We ran GGA-PBE on ZnInGaTe4 (I-4, #82) and found that its volume is 33 Å³ per atom.

We ran GGA-PBE on W3GeSi5 (Fmm2) and found that its volume is 14 Å³ per atom.

We ran MACE-MPA-0 (machine-learned potential) on MgGa2O4 (R3m) and found that its volume is 11 Å³ per atom.

We ran GGA-PBE on ordered Ba1.25Sr0.75ZnS3 (Pm, #6) and found that its volume is 26 Å³ per atom.

We ran SevenNet-0 (machine-learned potential) on LiAg2Ga (Fm-3m, #225) and found that its volume is 16 Å³ per atom.

We ran rigid-ion Morse (force field) on ZrSn3O8 (R-3) and found that its volume is 11 Å³ per atom.

We ran r²SCAN on rock-salt BaSe and found that its volume is 37 Å³ per atom. In the lab, it shows a volume of 35.94 Å³/atom (diffraction).

We ran MACE-MPA-0 (machine-learned potential) on BaAgNiP2 (I-4m2) (remark: doubtful: it relaxed to a cell whose proportions differ from the given one's by over 8%) and found that its volume is 21 Å³ per atom.

When Ru3Al2Si (P-3m1, #164) is calculated with PET-OMAD-S (machine-learned potential), the volume is 13 Å³ per atom.

When ordered In0.4Ga0.6Sb (Imm2, #44) is calculated with r²SCAN, the volume is 31 Å³ per atom.

When rock-salt PbS is calculated with SevenNet-0 (machine-learned potential), the volume is 27 Å³ per atom. Experiment gives it a volume of 25.86 Å³/atom (120 K, diffraction).

When W2MoSi6 (C222) is calculated with GGA-PBEsol, the volume is 13 Å³ per atom.

When Ca2OsH6 (Fm-3m) is calculated with GGA-PBEsol, the volume is 10 Å³ per atom.

When Al2Ru (Fm-3m, #225) is calculated with PET-OMat-S (machine-learned potential), the volume is 17 Å³ per atom.

When ordered CdS0.6Se0.4 (R3m, #160) is calculated with PET-OMAD-S (machine-learned potential), the volume is 26 Å³ per atom.

When ordered Zn0.5Hg0.5S0.5Te0.125Se0.375 (P3m1, #156) is calculated with MACE-MPA-0 (machine-learned potential), the volume is 26 Å³ per atom.

We ran rev-vdW-DF2 on ordered MoS1.5Se0.5 (C2/m, #12) and found that its volume is 19 Å³ per atom.

We ran PET-OMat-S (machine-learned potential) on GaAlP2 (P-4m2) and found that its volume is 21 Å³ per atom.

We ran MACE-MPA-0 (machine-learned potential) on Ni3AgAl6 (P-3m1) and found that its volume is 15 Å³ per atom.

When In2AlN2As (Cm, #8) is calculated with GGA-PBEsol, the volume is 17 Å³ per atom.

We ran GGA-PBEsol on LiGeTaO5 (C2/c, #15) and found that its volume is 13 Å³ per atom. Measurements on LiGeTaO5 (C2/c) find a volume of 12.53 Å³/atom (293 K, diffraction).

We ran PBE+D3(BJ) on HfS3 (P2_1/m, #11) and found that its volume is 20 Å³ per atom.

When Sb2Se2Te (R-3m) is calculated with revPBE+D3(BJ), the volume is 27 Å³ per atom. In the lab, Sb2Se2Te (R3m) shows a volume of 28.79 Å³/atom (diffraction).

When YSc2GaN4 (R3m, #160) is calculated with PET-OMAD-S+D3(BJ) (machine-learned potential), the volume is 11 Å³ per atom.